compound  space group  case  experiment  theory  calculated min. direct gap [eV]
ZnBeSeTe  P3m1  (0001) in-plane biaxial strain of +3%, no out-of-plane cell relaxation  -  RPBE  1.267
willemite-II Si3N4  I-43d  [001] axis strained uniaxially by +1.6%  unstrained Si3N4 (cubic spinel, Fd-3m): band gap = 4.8 eV (powder, soft X-ray absorption and emission spectroscopy)  DFT (PBEsol)  3.968
ScSb3Se2Te4  -  two-dimensional (2D) nanosheet, in-plane uniaxial ε = +4.8%, ⊥ shortest lattice translation  -  HSE06 hybrid DFT  1.490
SnZnI4  -  two-dimensional (2D) nanosheet  -  HSE06 hybrid DFT  2.539
TiZrSr2O6  I4/m  pressure: 6 GPa  -  HSE06 hybrid DFT  4.428
Ti2SrBaO6  P4/mmm  -  Ti2SrBaO6 (alloy, Pm-3m): smallest direct gap = 3.96 eV (film, optical transmittance)  DFT (PBEsol)  2.022
ZnSiN2  P3m1  +0.75% equibiaxial strain in (0001)  -  DFT (PBEsol)  0.721
BPO4  I222  [100] axis strained uniaxially by -1.5%  -  PBE+D3(BJ)  6.411
In2SeS  Pmn2_1  pressure: 2 GPa  -  DFT (PBE)  1.306
HfSnO4  P-4m2  -  -  AM05  2.031
Ge2N2O  Cmc2_1  +2% equibiaxial strain in (100)  -  revPBE  2.559
ZrZn2SiO6  R3  -  -  HSE06@PBE  5.424